First-principles data

r2SCAN+rVV10 predicts that Sr$_3$(BO$_3$)$_2$ [R-3c] has a volume of 13.2 A^3/atom. When Sr3(BO3)2 (R-3c) is measured, the volume is 13.48 Å³/atom (diffraction).
r²SCAN gives CaCuSi [P63/mmc] (remark: the magnetic order is undecided) a saturation magnetization of 0.04 T, a magnitude of the spin polarization at the Fermi level of 46 % and a ferromagnetic stabilization energy relative to the lowest competing magnetic order of 3 meV per magnetic atom.
r²SCAN predicts that Y$_2$SnSbTe$_2$ [P-4m2] has a room-temperature resistivity of 41.8 micro-ohm cm.
r2SCAN+rVV10 gives AcBr3 [P63/m] a density ρ of 5.82 g/cm^3, an energy above the convex hull of competing phases of -432 meV/atom and an E$_{coh}$ of 4.46 eV per atom. Measurements on it find a density of 5.85 g/cm³ (298 K).
PET-OMAD, quasi-harmonic to first order (on a structure that the potential relaxed and DFT didn't) predicts that the Sc-Tl compound ScTl [Pm-3m] has a MLIP-predicted CLTE at T = 300 K, averaged over the three axes of 18.5 ppm/°C, a Grüneisen parameter γ at 300 K (MLIP) of 2.07, an a-axis CTE at 300 K (MLIP) of 18.5 ppm/°C, a MLIP-predicted axial thermal expansion coefficient α$_b$ at 300 K of 18.5 ppm/°C and a MLIP-predicted c-axis CTE at 300 K of 18.5 ppm/°C.
r²SCAN gives the Li-Pt compound LiPt [P-6m2] a density ρ of 12.34 g/cm^3, an energy above the convex hull of competing phases of -72 meV/atom, an E$_{coh}$ of 4.27 eV per atom and a density of states at the Fermi level of 0.28 per eV per atom.
r²SCAN predicts that SrUO$_4$ (strontium uranium oxide) [Cmmm] has an energy above the convex hull of competing phases of 92 meV/atom.
optB86b-vdW gives SnO (tin oxide) [P2$_1$3] a formation energy of -1.32 eV per atom. Experiment gives SnO (P4/nmm) a formation enthalpy of -285.8 kJ/mol (298 K, Barin thermochemical tables).